Q: What does HSE06+D3(BJ) give for AuBr3 (P21/c, no. 14) (keeping the AuCl3 lattice)?
A: The computed Eg (direct) is 1.236 eV.

Q: What does DFT (LDA) give for Ru3NbTa2 (P4/mmm, no. 123) (under an applied pressure of 10 GPa)?
A: The average DOS within approximately ±0.2 eV of the Fermi level is 0.736 states/eV per atom.

Q: What does DFT (PBEsol) give for CdCaBaAs2 (Cmc21, no. 36)?
A: The computed energy band gap is 0.67 eV.

Task: estimate the MS-B86bl result for Ag2Au5Mg (I4/mmm, no. 139) (-0.75% (100) biaxial strain).
Answer: average DOS within approximately ±0.2 eV of the Fermi level 0.290 states/eV per atom

Task: estimate the HSE06+D3 result for TiZr2S3Se3 (R3, no. 146) (uniaxially strained by +1% along [11-20]).
Answer: average transverse strain -0.177 %

Q: What does DFT (LDA) give for PbZn2S3 (P3m1)?
A: The computed energy band gap is 0.86 eV.

Q: What does vdW-DF-C09 give for Bi2LaO4Cl (P4/mmm, no. 123) (-0.5% (001) biaxial strain)?
A: The CBM effective mass is 0.27 m0.

Task: estimate the DFT (r2SCAN) result for AlAuZn2 (P4/mmm, no. 123).
Answer: enthalpy of formation -0.06 eV atom⁻¹

Task: estimate the HISS+SOC result for TiSi2-type TiGe2 (uniaxially strained by +3% along [100], zero transverse strain).
Answer: computed energy band gap 0.00 eV
When unstrained TiGe2 (Fddd) is measured, the band gap is 0 eV (metallic, no gap).

Task: estimate the hybrid DFT (HSE06) result for In2TlRbICl3 (Pm, no. 6).
Answer: computed energy band gap 2.73 eV

Task: estimate the DFT (r2SCAN) result for ordered In0.5Ga0.5P0.75As0.25 (Pm, no. 6) ((001) in-plane biaxial strain of +1.5%, no out-of-plane cell relaxation).
Answer: hole conductivity effective mass (directional harmonic mean) 0.155 m0, strain energy 5.112 meV per atom and average in-plane stress (σxx + σyy)/2 (tensile > 0) 2.365 GPa

Task: estimate the rVV10 result for PtVSe2Te2 (Cm, no. 8) (parallel spin configuration).
Answer: lattice parameter a 13.54 Å, b 3.805 Å, lattice constant c 6.332 Å, mass density 7.550 g cm⁻³ and average nearest-neighbor distance ⟨dNN⟩ 2.555 Å

Task: estimate the TPSS result for Ru3Ti5 (P4/mmm, no. 123).
Answer: average DOS within approximately ±0.2 eV of the Fermi level 0.712 states/eV per atom

Q: What does M06-2X give for ZrSeTe (I212121, no. 24) (uniaxially strained by +1% along [010], zero transverse strain)?
A: The onset of the high-absorption region (α ≥ 10/μm) is 4.255 eV, the R(589 nm) is 15.87 %, the n at 589 nm is 2.324, the k (589 nm) is 0.000, the n at 193 nm is 2.162 and the k (193 nm) is 1.650.

Q: What does hybrid DFT (HSE06) give for FeLuNO (P4/mmm, no. 123) (↑↑↓↓)?
A: The highest spin moment of any atom is 3.442 μ_B.

Q: What does DFT (r2SCAN) give for CrZr2HfN4 (C2, no. 5)?
A: The average DOS within approximately ±0.4 eV of the Fermi level is 0.330 states/eV per atom, the spin polarization around the Fermi energy is 12.63 % and the highest spin moment of any atom is 2.773 μ_B.

Task: estimate the SOGGA result for SrGeH6 (R-3m).
Answer: enthalpy of formation -0.08 eV atom⁻¹

Q: What does DFT (r2SCAN) give for Al4Co3Pt (Im-3m, no. 229)?
A: The total magnetic moment per atom is 0.24 μB per atom.

Q: What does hybrid DFT (HSE06) give for chalcopyrite GaAgSe2 (under +3.38% shear between [001] and [110])?
A: The computed Eg (direct) is 1.436 eV, the median ħω of optical transitions is 5.858 eV, the strain energy is 2.268 meV per atom and the shearing stress (τ) is 0.860 GPa.
Measurements on unstrained GaAgSe2 (I-42d) find a band gap of 1.8 eV.

Task: estimate the r²SCAN+D3(BJ) result for Hf4O4TeS3 (I4mm, no. 107).
Answer: average volume per atom 16.5 Å³ per atom

Task: estimate the optB88-vdW result for wurtzite CdSe (uniaxially strained by -2.4% along [1-100]).
Answer: average volume per atom 29.8 Å³ per atom
Experimentally, unstrained CdSe (P63mc) has a volume of 28.05 Å³/atom (diffraction).

Q: What does DFT (r2SCAN) give for Ti2SnSrO6 (R3, no. 146) (under an applied pressure of 4 GPa)?
A: The hole conductivity effective mass (directional harmonic mean) is 1.097 m0.

Q: What does DFT (r2SCAN) give for AlPd3 (I4/mmm, no. 139)?
A: The average volume per atom is 14.6 Å³ per atom.

Q: What does PBEsol+DMFT give for ordered NbZrSe3.5Te0.5 (Pm, no. 6)?
A: The maximum PM-phase persistent d-shell moment is 0.253 μ_B, the largest instantaneous d-shell magnetic moment is 1.726 μ_B and the ratio of the quasiparticle effective mass to the band mass is 1.117.

Task: estimate the DFT (PBEsol) result for Mo10B4AsP (I422, no. 97).
Answer: average DOS within approximately ±0.4 eV of the Fermi level 0.662 states/eV per atom

Q: What does PBEsol+SOC give for CrGeAl2 (I4/mmm, no. 139)?
A: The total magnetic moment per atom is 0.00 μB per atom.

Task: estimate the PET-OMat-S (machine-learned potential) result for Pb6S2SeTe3 (C2/m, no. 12).
Answer: average volume per atom 31.6 Å³ per atom

Task: estimate the MS-B86bl result for CaTe (Pm-3m) (at 1 GPa).
Answer: average volume per atom 30.2 Å³ per atom
In experiments on CaTe (Fm-3m) at ambient pressure, the volume is 31.93 Å³/atom (diffraction).

Task: estimate the PBE+U result for V2Zn2O7 (C2/c, no. 15).
Answer: highest spin moment of any atom 0.000 μ_B

Q: What does WC give for MnMgBr6 (P312, no. 149)?
A: The enthalpy of formation is -0.94 eV atom⁻¹.

Q: What does BEEF-vdW give for NiFeCu2Zr8 (P422, no. 89) (under +1.8% shear between [001] and [110])?
A: The average DOS within approximately ±0.4 eV of the Fermi level is 1.260 states/eV per atom.

Q: What does DFT (PBEsol) give for Sn8Au2Pd3Co (Pm, no. 6)?
A: The average DOS within approximately ±0.4 eV of the Fermi level is 0.410 states/eV per atom.